DFT results

| formula | space group | functional | enthalpy of formation [eV per atom] | measured |
|---|---|---|---|---|
| strontium tetraborate (SrB4O7) | Pmn21 | vdW-DF-cx | -2.74 | formation enthalpy -3332.6 kJ/mol (orthorhombic, 298 K) |
| wurtz-stannite Cu2MgSiS4 | - | DFT (r2SCAN) | -0.85 | - |
| Be2C | Fm-3m | DFT (PBE) | -0.23 | formation enthalpy -117.2 kJ/mol (298 K) |
| lithium thiogallate (LiGaS2) | Pna21 | BLYP | -1.11 | - |
| iseite (Mn2Mo3O8) | - | RPBE | -1.67 | - |
| tetragonal lanthanum dicarbide | I4/mmm | revTPSS | -0.28 | formation enthalpy -17 kcal/mol, or -0.246 eV/atom (298 K) |
| Th3P4-type La3Te4 | - | MS2 | -1.70 | - |
| diiron arsenide (Fe2As) | P4/nmm | r2SCAN+D3 | -0.05 | - |
| CsCl-type LuPd | Pm-3m | hybrid DFT (HSE06) | -1.00 | - |
| Ni3Sn4 intermetallic | C2/m | vdW-DF3-opt2 | -0.24 | formation enthalpy -168 kJ/mol |
| LaAu intermetallic | Pnma | revPBE+D3 | -0.72 | - |
| europium(III) tungstate (Eu2W3O12) | C2/c | RPBE | -2.31 | - |